According to HISS, NiSi2 in Fm-3m (-1.5% biaxial strain in the (110) plane) (remark: without LO-TO splitting) has a highest zone-center phonon of 373 cm⁻¹.

According to DFT (PBEsol), HfZrGe₂O₈ in I-4m2 (ε_biax = +3% in the (100) plane, all other strains zero) has an energy relative to the unstrained cell of 32.87 meV/atom and a mean in-plane stress, positive in tension of 13.95 GPa.

At the DFT-LDA level, Heusler MnCo2Sb in Fm-3m shows a magnetic moment of 1.33 μB per atom.

At the MACE-MPA-0 (machine-learned potential) level, TiPd₂Zn₃ in P4mm shows a volume of 15.0 Å³ per atom.

According to BEEF-vdW, CsAuTe in Cmcm has an electron effective mass of 0.91 electron masses.

At the r2SCAN meta-GGA level, VZn₃ in Pm-3m shows a volume of 13.5 Å³ per atom. As measured, VZn3 (Pm-3m) has a volume of 14.24 Å³/atom (diffraction).

At the r2SCAN+rVV10 level, W₃NbMo₂Ru₃Ni₃ in P-1 (remark: doubtful: the average over energy may be far from the value at the Fermi level itself, and can even change the other way) shows a density of states within about 0.4 eV of the Fermi level of 0.604 states/eV per atom.

At the rev-vdW-DF2 level, YWN₃ in Pm shows a formation energy of -1.21 eV per atom.

At the HSE06+BSE level, SrO₃ in Aea2 (+1.5% [100]/[010] shear strain) shows a binding energy of the lowest direct exciton of 2.556 eV.

At the HSEsol level, Ca2Sc6O in Fm-3m shows a calculated band gap of 0.00 eV.

According to OFR2, AgLa₂Y in P4/mmm (remark: doubtful) has a mean Fermi velocity of 2.853 10⁵ m/s.

According to DFT-LDA, ScSbF6 in C2/m (remark: doubtful: it includes the strain energy of another functional's geometry) has a formation energy of -3.25 eV per atom.

At the DFT (PBEsol) level, MnFe₂Si in Fm-3m shows a lattice constant a of 5.520 Å, a density of 7.691 g/cm³, a mean distance to the nearest neighbour of 2.390 Å, a shortest distance from Si to its first shell of neighbours of 2.390 Å and a longest distance from Si to its first shell of neighbours of 2.390 Å. Experiment gives it a = 5.663 Å (L21, 298 K).

According to DFT (PBEsol), Hf4ZnAlN2 in P-6m2 has a volume of 15.3 Å³ per atom.

According to evGW0@r2SCAN, AgCuMgSnTe4 in I-4 (-1% uniaxial strain along [001]) has a calculated band gap of 0.66 eV.

At the r2SCAN+D3(BJ) level, trigonal selenium in P3₁21 (biaxially strained by -0.75% in the (10-10) plane) shows an energy relative to the unstrained cell of 0.445 meV/atom and a mean in-plane stress, positive in tension of -0.350 GPa.

At the DFT (PBEsol) level, BaSr₅SSe₃Te₂ in Cm (under uniaxial strain of -2.4% in the [100] direction, other dimensions fixed) (remark: without LO-TO splitting) shows a highest zone-center phonon of 190 cm⁻¹.

At the AFQMC level, TeAsI in P3m1 shows a cohesive energy of 2.347 eV/atom.

According to DFT (PBEsol), NbV5 in Cmmm has a lowest optical phonon at the zone centre (negative if imaginary) of 138.2 cm⁻¹, an electron-phonon coupling constant λ of 1.342 and an electrons' mean free path at 300 K of 1.534 nm.

At the PET-MAD-S 1.6 (machine-learned potential) level, Ga₂Al₃P₅ in I-4m2 shows a lowest optical phonon at the zone centre (negative if imaginary) of 80.48 cm⁻¹, a mean lattice thermal conductivity at 300 K of 39.24 W/(m K), a lattice thermal conductivity across the c axis at 300 K of 47.27 W/(m K) and a mean lattice thermal conductivity at 300 K with a single isotope of each element of 40.08 W/(m K).

At the r2SCAN meta-GGA level, LaZnP in Cmcm shows a density of states within about 0.4 eV of the Fermi level of 0.369 states/eV per atom and a highest zone-centre vibration of the computed cell of 333.7 cm⁻¹.

At the DFT-LDA level, AuCu₄In₃ in Pmm2 shows a volume of 17.1 Å³ per atom.

At the DFT-LDA level, TaNi₆Cd in P4/mmm shows a density of states within about 0.2 eV of the Fermi level of 0.816 states/eV per atom.

According to rev-vdW-DF2, Hf₂AlC in C2/m has a calculated band gap of 0.00 eV.

According to DFT (PBEsol), AlZr₂Ti in P4/mmm (fixed MgZr₂Ti cell) has a density of states within about 0.2 eV of the Fermi level of 1.188 states/eV per atom, a mean Fermi velocity of 2.588 10⁵ m/s, a Drude plasma energy (mean over directions) of 4.051 eV, a Drude plasma energy (in the basal plane) of 4.166 eV, a Drude plasma energy (along c) of 3.812 eV and a resistivity times mean free path, ρλ (mean over directions) of 12.26 10⁻¹⁶ Ω m².

According to WC, TiZr₂Si₂ in P4/mbm (remark: doubtful: it includes the strain energy of another functional's geometry) has a formation energy of -0.90 eV per atom.

At the r2SCAN meta-GGA level, MgCd3S4 in R3m (-1.5% biaxial strain in the (10-10) plane) shows a lowest optical phonon at the zone centre (negative if imaginary) of 32.60 cm⁻¹.

According to DFT (PBEsol), B₂AsP in P3m1 (superlattice, 3/3 stacking) has a mean lattice thermal conductivity at 300 K of 298.7 W/(m K), a lattice thermal conductivity across the c axis at 300 K of 395.1 W/(m K), a lattice thermal conductivity along the c axis at 300 K of 106.0 W/(m K) and a mean lattice thermal conductivity at 300 K with a single isotope of each element of 323.1 W/(m K).

According to optB88-vdW, HfTiPtSe₆ in P3m1 has a density of states within about 0.2 eV of the Fermi level of 0.192 states/eV per atom.

According to AM05, YZn₂Ga₂ in I4/mmm (pressure: 3 GPa) has a volume of 17.0 Å³ per atom.

According to AM05, Mg₂ZrTiO₆ in C2/m (remark: doubtful: it includes the strain energy of another functional's geometry) has a formation energy of -2.97 eV per atom.

According to HSE06+D3(BJ), carbon disulfide in R-3c (pressure: 8 GPa) has a volume of 17.5 Å³ per atom.